Computed values

W<sub>4</sub>S<sub>5</sub>Se<sub>3</sub> [Pm, no. 6], Pm ordered phase, 18% dissimilar pairs by GFN1-xTB (tight binding) => average volume per atom 17.7 A^3/atom
SnSiO<sub>4</sub> [Cmmm, no. 65], +3% isotropic strain within the (001) plane by r2SCAN => calculated E<sub>gap</sub> 2.68 eV
bronze-phase TiO<sub>2</sub>, +3.6% [010] uniaxial strain by LDA => average volume per atom 11.7 A^3/atom; vs measured: unstrained TiO2 (P42/mnm): volume 10.38 Å³/atom (diffraction)
Ba2ScNbO6 [P4/mmm] by r2SCAN => lattice parameter a 4.116 Å, c 8.305 Å, mass density 6.001 g/cm3, mean NN distance 2.173 Å